First-principles data

rhombohedral Y2Mg9Sr (R-3m, #166) by v2-sregTM -> DOS near EF (about ±0.4 eV) 0.827 states/eV per atom
half-Heusler MgPdSb (F-43m), (110) surface, 15.5 Å film by DFT-HSE06 (remark: doubtful: it includes the strain energy of another functional's geometry) -> surface energy 0.93 J/m^2
rhombohedral GaZr2N (11-20) (R3m, #160), d_slab = 9.7 Å by TM -> WF 3.09 eV
orthorhombic Ru5VTa2 (100) (Pbam, #55), d_slab = 13.3 Å by optB88-vdW (remark: doubtful: it includes the strain energy of another functional's geometry) -> surface energy 3.08 J/m^2
AgCuZn2 (I-4m2), (100) surface, 5.6 Å film by DFT-HSE06 -> computed band gap 0.00 eV
tetragonal Y2SiSe (101) (I4_1/amd, #141), d_slab = 10.3 Å by DFT (LDA) -> WF 3.71 eV
pyrite-type PdSe2, Pb replacing Pd, 1 out of 8 by DFT-r2SCAN (remark: doubtful) -> substitutional energy 0.58 eV
cubic Cu7SrO12 (Im-3, #204), neutral O-site vacancy, calculated in a cell of 40 atoms by DFT-r2SCAN -> DOS near EF (about ±0.4 eV) 0.432 states/eV per atom
kesterite ZnCu2GeS4, Ta replacing Ge, 1 out of 4 by DFT-HSE06 (remark: doubtful: it includes the strain energy of another functional's geometry) -> substitutional energy -0.44 eV
orthorhombic Mo2TaTi (001) (Cmcm, #63), d_slab = 6.7 Å by r2SCAN+SOC (remark: doubtful: it includes the strain energy of another functional's geometry) -> surface energy 2.57 J/m^2
Li2O (Pnma), (010) surface, 4.6 Å film by DFT-PBEsol -> VBM depth below vacuum 3.83 eV
K2NaFeO3 (Cmme) by mTASK -> largest atomic spin magnetic moment 4.020 Bohr magnetons
trigonal HfSc3C2S2 (P3m1, #156), P replacing S (next to 3 Hf and 3 Sc), 1 out of 8 by DFT-HSE06 -> DOS near EF (about ±0.4 eV) 0.172 states/eV per atom
HfTiZnGa (I-4m2), (100) surface, 4.1 Å film by r2SCAN+SOC -> DOS near EF (about ±0.2 eV) 1.834 states/eV per atom
pyrite-type PdN2, O replacing N, 1 out of 32 by DFT-r2SCAN -> length of lattice vector a 5.009 Å, mean distance between the dopant and the closest atom 1.315 Å, relative change in volume per atom -0.456 %
rhombohedral NbSc3O (R-3m, #166), Bi replacing Nb, 1 out of 7 by BEEF-vdW -> DOS near EF (about ±0.4 eV) 0.901 states/eV per atom
Hf3ZrC2N2 (C2/m) by r2SCAN+SOC -> DOS near EF (about ±0.2 eV) 0.225 states/eV per atom
monoclinic Sr2ZnPBi (P2_1/m, #11) by DFT-HSE06 -> min. internuclear distance 2.277 Å
Ga6Al2AsSb7 (Cm), Sn substituting for Sb (site 2 of 7), 14.3% Sn by DFT-HSE06 -> computed energy gap between occupied and unoccupied states 0.000 eV
trigonal U2PN2 (P-3m1, #164) by DFT-r2SCAN -> DOS near EF (about ±0.2 eV) 0.721 states/eV per atom, spin polarization around the Fermi energy 96.72 %, largest atomic spin magnetic moment 1.509 Bohr magnetons [observed: ordered moment = 1.7 μB (for U, 4 K, neutron diffraction)]
cubic Sn4Tl4Ca4Li3Na (P-43m, #215) by DFT-HSE06 -> computed band gap 0.26 eV
hexagonal Pd2BaGe (11-20) (P6_3/mmc, #194), d_slab = 10.9 Å by r2SCAN+D3(BJ)+SOC (remark: doubtful: it includes the strain energy of another functional's geometry) -> surface energy 1.07 J/m^2
trigonal In2CaGe2 (11-20) (P-3m1, #164), d_slab = 8.9 Å by optB88-vdW (remark: doubtful: it includes the strain energy of another functional's geometry) -> surface energy 0.69 J/m^2
tetragonal CaSrBa2 (110) (P4mm, #99), d_slab = 16.9 Å by WC -> surface energy 0.59 J/m^2
tetragonal Al3Fe (P4_2/mnm, #136) by HSEsol -> computed minimum direct band gap 1.325 eV
rhombohedral Al3PtLa2 (R-3m, #166), Sn replacing Al, 1 out of 12 by DFT-PBEsol -> DOS near EF (about ±0.4 eV) 0.590 states/eV per atom
tetragonal Mg4SrBa5 (P4/mmm, #123), Y replacing Ba (4-fold site), 1 out of 20 by DFT (LDA) -> DOS near EF (about ±0.4 eV) 0.980 states/eV per atom
monoclinic Ag2Pd6Pt (100) (C2/m, #12), d_slab = 16.6 Å by PET-MAD-S 1.6 (machine-learned potential) -> surface energy 1.57 J/m^2
Ti2TaNbAl12 (P4/mmm) by DFT-r2SCAN -> length of lattice vector a 3.826 Å, lattice parameter c 17.14 Å
monoclinic Mn2MgCl6 (C2/m, #12), neutral Mg-site vacancy, calculated in a cell of 36 atoms by DD-r2SCANH (remark: not the ground state) -> computed largest eigenvalue gap in the neighborhood of the Fermi level 3.000 eV, computed energy gap between occupied and unoccupied states 2.364 eV, net spin magnetic moment per cell 38 Bohr magnetons, largest atomic spin magnetic moment 4.648 Bohr magnetons
monoclinic Ga3In3S2Te4 (Cm, #8), Zn replacing Ga (site 2 of 3), 1 out of 9 by HSE06+D3(BJ) -> computed largest eigenvalue gap in the neighborhood of the Fermi level 1.292 eV, computed energy gap between occupied and unoccupied states 0.000 eV
tetragonal BiAg2BaAs (P4/nmm, #129), Sr replacing Ba, 1 out of 8 by DFT-r2SCAN -> DOS near EF (about ±0.4 eV) 0.247 states/eV per atom